Computed values

When CrSBr (No. 59) is calculated with LDA, the V/N is 20.7 Å3/atom.

We ran rVV10 on InScSeTe2 (No. 160) and found that its V/N is 29.9 Å3/atom.

We ran CHGNet 0.3.0+D3(BJ) (machine-learned potential) on HfZrS2TeSe (No. 6) (-2.4% equibiaxial strain in (001)) and found that its V/N is 23.8 Å3/atom.

We ran PET-OMat-S (machine-learned potential) on LaYO3 (No. 164) (+3% equibiaxial strain in (0001)) and found that its V/N is 15.5 Å3/atom.

When Ag2CoSnO4 (No. 12) (FM ordering) is calculated with GGA-PBE, the V/N is 13.9 Å3/atom.

We ran GGA-PBE on KAg2PS4 (No. 121) and found that its V/N is 23.4 Å3/atom. Experiment gives it a volume of 22.56 Å³/atom (diffraction).

When cubic perovskite BaTiO3 (uniaxial strain ∥ [001]: -1%) is calculated with rigid-ion Morse (force field), the V/N is 12.8 Å3/atom. When unstrained BaTiO3 (Pm-3m) is measured, the volume is 12.86 Å³/atom (diffraction).

We ran AM05 on cuprite Cu2O and found that its V/N is 12.7 Å3/atom. Experiment gives it a volume of 12.97 Å³/atom (diffraction).

When CoAl3 (No. 221) (uniaxial strain ∥ [111]: +3%) is calculated with MEAM (force field), the V/N is 14.0 Å3/atom.

We ran r²SCAN on HfGeSi2O8 (P3) and found that its V/N is 18.6 Å3/atom.

When YNbCoAu (Amm2) is calculated with GGA-PBEsol, the V/N is 18.2 Å3/atom.

We ran MACE-MPA-0 (machine-learned potential) on Pb3Zr2TiO9 (No. 6) and found that its V/N is 14.7 Å3/atom.

We ran EAM (force field) on FeCoPtNi5 (No. 123) (uniaxial strain ∥ [110]: -1.2%) and found that its V/N is 11.2 Å3/atom.

We ran SevenNet-0 (machine-learned potential) on Cd3In2GeO8 (Cm) (+2.25% biaxial strain in the (001) plane) and found that its V/N is 14.2 Å3/atom.

When Ti2NbTa2C5 (R3m) is calculated with GGA-PBEsol, the V/N is 10.6 Å3/atom.

We ran GGA-PBE on T-La2CuO4 (No. 139) and found that its V/N is 13.7 Å3/atom. Experiment gives La2CuO4 (Cmce) a volume of 13.63 Å³/atom (diffraction).